Sc4RuCo2Zn (R-3m)
functional: DFT (PBEsol)
bulk modulus B: 122 GPa

NbAu2 (P6/mmm), +1% biaxial strain in the (0001) plane
functional: HSE06 hybrid DFT
density of states N(E) averaged over approximately EF ± 0.2 eV: 0.206 states/eV per atom

tetragonal Co4CuIn3 (P4/mmm)
functional: PBEsol+SOC
net magnetization: 0.18 Bohr magnetons per atom

monoclinic FeIO2 (C2/m)
functional: DFT (PBEsol)
length of lattice vector a: 5.879 Å
b lattice parameter: 3.151 Å
unit-cell edge length c: 6.596 Å
ρ: 6.421 g/cm³
nearest-neighbor distance averaged over all atoms: 2.075 Å
β angle of the conventional unit cell: 114.6 °

BeHg3S2Se2 (R3m)
functional: DFT (PBEsol)
remark: without LO-TO splitting
highest Γ-point phonon frequency: 588 cm^-1

monoclinic MnPtSe4 (C2/m)
functional: rev-vdW-DF2
net magnetization: 0.45 Bohr magnetons per atom

BaCrS2 (P4/nmm), -3% biaxial strain in the (001) plane
functional: DFT (PBEsol)
net magnetization: 0.97 Bohr magnetons per atom

monoclinic Mo2NiSi2 (C2/m), +2% [001] uniaxial strain
functional: OFR2
theoretical E_gap: 0.00 eV

MgVO3 (Cmcm)
functional: MACE-MPA-0 (machine-learned potential)
shear modulus (VRH average): 33.29 GPa
VRH Young's modulus: 90.06 GPa
Poisson's ratio (Voigt–Reuss–Hill average): 0.353
vL (polycrystal): 7.222 km s⁻¹
transverse acoustic velocity vT in polycrystalline form: 3.446 km s⁻¹
θD from elastic constants: 472.1 K

monoclinic CdGeNSr2 (P21/m)
functional: PET-OMat-S (machine-learned potential)
formation energy per atom: -0.45 eV per atom

cubic neon (Im-3m)
functional: WC
theoretical E_gap: 12.28 eV
experimental value: Ne (solid): band gap 21.58 eV (from exciton series limit, J=3/2)

Ta2CoAl3 (R-3m)
functional: r2SCAN meta-GGA
density of states N(E) averaged over approximately EF ± 0.2 eV: 0.754 states/eV per atom

Fe6InSb (P4/mmm), +1.2% biaxial strain in the (001) plane
functional: HSE12
remark: doubtful
energy difference ΔE with respect to the unstrained lattice: 1.091 meV per atom
mean in-plane stress σ∥ (positive = tensile): 0.950 GPa

hexagonal CaLa2Zn6 (P6/mmm)
functional: SG4
density of states N(E) averaged over approximately EF ± 0.2 eV: 0.740 states/eV per atom

monoclinic Hg5Se4SnTe2 (Pm), constrained to the Pb5SnSe4Te2 lattice
functional: DFT (PBEsol)
nearest-neighbor distance averaged over all atoms: 2.787 Å
avg. NN distance at the Hg site (6 neighbors): 3.084 Å

tetragonal MnNa3O4 (I-42m)
functional: r2SCAN meta-GGA
cell volume per atom: 13.4 A^3/atom

orthorhombic zinc zirconate (Pnma)
functional: DFT (PBEsol)
cell volume per atom: 11.3 A^3/atom

tetragonal Au4In2PSb (I4/mmm)
functional: r2SCAN meta-GGA
theoretical E_gap: 0.00 eV

cubic Al3Fe5 (Im-3m), +2% (001) biaxial strain
functional: PBEsol+DMFT
theoretical E_gap: 0.00 eV

tetragonal dicobalt boride (I4/mcm), -0.5% [110] uniaxial strain
functional: DFT (PBEsol)
cell volume per atom: 8.4 A^3/atom
experimental value: unstrained Co2B (I4/mcm): volume 8.85 Å³/atom (diffraction)

triclinic C17H22B10 (P-1)
functional: r2SCAN+D3(BJ)
remark: doubtful: the cell isn't fully relaxed
cell volume per atom: 9.0 A^3/atom
experimental value: volume 9.63 Å³/atom (293 K, diffraction)

orthorhombic Ti2ZnZr2 (Cmmm)
functional: r2SCAN meta-GGA
ρ: 5.991 g/cm³
nearest-neighbor distance averaged over all atoms: 2.918 Å
length of lattice vector a: 4.334 Å
b lattice parameter: 20.52 Å
unit-cell edge length c: 4.283 Å
avg. NN distance at the Zn site (12 neighbors): 2.918 Å

trigonal C4MoSi2Zr (P3m1), P3m1 configuration, 40% heteroatomic pairs
functional: r2SCAN meta-GGA
remark: doubtful: the average over energy may be far from the value at the Fermi level itself, and can even change the other way
density of states N(E) averaged over approximately EF ± 0.4 eV: 0.355 states/eV per atom

wolframite-type magnesium molybdate
functional: r2SCAN meta-GGA
length of lattice vector a: 4.682 Å
b lattice parameter: 5.694 Å
unit-cell edge length c: 4.888 Å
ρ: 4.696 g/cm³
nearest-neighbor distance averaged over all atoms: 1.858 Å
β angle of the conventional unit cell: 90.03 °